DFT results

Compound & Symmetry & Case & Functional & Remark & Result & experiment \\
\hline
C49 hafnium disilicide & Cmcm, No. 63 & - & RPBE & - & lattice parameter a 3.7049 Å; lattice constant b 14.7201 Å; c lattice constant 3.6765 Å & a = 3.672, b = 14.57, c = 3.641 Å (diffraction, on the paper's own axes) \\
wurtzite AlN with 25% Zn and 12.5% Ta on the cation sublattice & - & stress-free, Al30Zn12Ta6N48 SQS supercell, one configuration & LDA & not checked against measurements & lattice parameter a 3.165 Å; c-axis lattice constant 5.032 Å & - \\
wurtzite GaN with 45.8% Sc on the cation sublattice & - & stress-free, Ga26Sc22N48 SQS supercell, one configuration & HSE06 & - & lattice parameter a 3.354 Å; c-axis lattice constant 5.186 Å & - \\
Mg3FeAl9Si5 & P-62m & - & r2SCAN & - & lattice parameter a 6.587 Å; c lattice constant 7.841 Å & a = 6.64, c = 7.92 Å (diffraction) \\
polar o-Hf0.5Zr0.5O2 with 6.25% of the cations replaced by Ba and 3.12% of the O sites left vacant as compensation & - & (111) film, εxx = εyy = +2%, single SQS cell (Hf15Zr15Ba2O62) & PBEsol & not checked against measurements; the polar phase is strongly distorted & lattice parameter a 5.277 Å; b 5.080 Å; c-axis lattice constant 5.153 Å & - \\
polar o-ZrO2 with 6.25% of the cations replaced by Sc and 1.56% of the O sites left vacant as compensation & - & (111) film, εxx = εyy = -2%, single SQS cell (Zr30Sc2O63) & PBEsol & not checked against measurements & lattice parameter a 5.198 Å; b 5.011 Å; c-axis lattice constant 5.059 Å & - \\
cubic zinc-blende Al0.67Sc0.33N with Ti substituted on 18.8% of the cation sites and 6.25% of the cation sites left vacant for charge compensation & - & stress-free, Al20Sc16Ti9N48 SQS supercell, one configuration & r2SCAN & not checked against measurements & lattice parameter a 4.578 Å & - \\
rock-salt MgO & - & (111) film at 0% biaxial strain, space group Fm-3m, pseudocubic axes a ≤ b ≤ c & LDA & not checked against measurements & lattice parameter a 4.162 Å; lattice constant b 4.162 Å; c lattice parameter 4.162 Å; V_cell/Z 18.02 Å3 & - \\
Si-doped wurtzite GaN with Si on 18.8% of cation sites and charge-compensating vacancies on 6.25% of cation sites & - & stress-free, Ga36Si9N48 SQS supercell, one configuration & r2SCAN & not checked against measurements & lattice parameter a 3.134 Å; c-axis lattice constant 5.112 Å & - \\
anatase-phase TiO2 with 1 Sc substituted for Ti and 1 H inserted interstitially in a cell of 16 formula units & - & lowest-energy configuration found, zero stress, space group Pm, axes of the ideal anatase cell with a ≤ b & PBEsol & not checked against measurements & lattice parameter a 3.780 Å; lattice constant b 3.789 Å; c lattice parameter 9.613 Å; V_cell/Z 34.42 Å3; max. cell-angle deviation from 90° 0.2 deg & - \\
(Li, Zr) co-doped layered hexagonal GaN with 4.17% Li and 8.33% Zr on the cation sites, layers held flat & - & stress-free, Ga42Zr4Li2N48 SQS supercell, one configuration & r²SCAN+rVV10 & not checked against measurements & lattice parameter a 3.346 Å; c-axis lattice constant 4.681 Å & - \\
HfMo2 & P63/mmc, No. 194 & - & r2SCAN & - & lattice parameter a 5.350 Å; c lattice constant 17.354 Å & a = 5.345, c = 17.36 Å (MgNi2 type (C36)) \\
perovskite SrSnO3 & - & stress-free, space group Pnma, pseudocubic axes a ≤ b ≤ c & LDA & this method missed its lab check & lattice parameter a 4.000 Å; lattice constant b 4.009 Å; c lattice parameter 4.009 Å; V_cell/Z 64.28 Å3 & - \\
cubic zinc-blende GaN with 8.33% of the cations substituted by Zn and 4.17% by Ta & - & stress-free, Ga42Zn4Ta2N48 SQS supercell, one configuration & r2SCAN & not checked against measurements & lattice parameter a 4.524 Å & - \\
polar orthorhombic (Pca21) ZrO2 with N on 1.56% of the anion sites and F on 1.56% of the anion sites & - & supercell of Zr32O62NF, σij = 0 for all components & r2SCAN & not checked against measurements & lattice parameter a 5.287 Å; b 5.076 Å; c-axis lattice constant 5.105 Å & - \\
wurtzite AlN doped with O (12.5% of anion sites), charge-compensated by cation vacancies (4.17% of cation sites) & - & supercell of Al46N42O6, σij = 0 for all components & r²SCAN+rVV10 & not checked against measurements & lattice parameter a 3.103 Å; c-axis lattice constant 4.953 Å & - \\
wurtzite GaN with La on 33.3% of the cation sites & - & stress-free, one quasi-random Ga32La16N48 cell & LDA & not checked against measurements & lattice parameter a 3.394 Å; c-axis lattice constant 5.466 Å & - \\
FeB-type PtY & - & lattice constants b < c < a & r2SCAN & - & lattice parameter a 7.075 Å; lattice constant b 4.491 Å; c lattice constant 5.557 Å & - \\
anatase cell of 24 TiO2 units in which indium replaces 2 of the titanium atoms and 1 oxygen atom is missing & - & most stable configuration found, fully relaxed cell, orthorhombic Pmm2, parent anatase axes with a ≤ b & r²SCAN+rVV10 & not checked against measurements & lattice parameter a 3.774 Å; lattice constant b 3.793 Å; c lattice parameter 9.755 Å; V_cell/Z 34.91 Å3 & - \\
antifluorite AsRh2 & - & - & RPBE & - & lattice parameter a 5.773 Å & a = 5.678 Å (α, anti-CaF2 type (C1)) \\
layered hexagonal (held flat) GaN with Yb on 4.17% of the cation sites & - & stress-free, one quasi-random Ga46Yb2N48 cell & r2SCAN & not checked against measurements & lattice parameter a 3.330 Å; c-axis lattice constant 4.741 Å & - \\
rock salt GaN with Si on 6.25% of the cation sites and compensating vacancies on 2.08% of the cation sites & - & stress-free, one quasi-random Ga44Si3N48 cell & r2SCAN & not checked against measurements & lattice parameter a 4.201 Å & - \\
wurtzite AlN with 16.7% Mg and 8.33% Ta on the cation sublattice & - & stress-free, Al36Mg8Ta4N48 SQS supercell, one configuration & HSE06 & not checked against measurements & lattice parameter a 3.182 Å; c-axis lattice constant 5.021 Å & - \\
wurtzite AlN with O on 6.25% of the anion sites and compensating vacancies on 2.08% of the cation sites & - & stress-free, Al47N45O3 cell & r²SCAN+rVV10 & not checked against measurements & lattice parameter a 3.104 Å; c-axis lattice constant 4.962 Å & - \\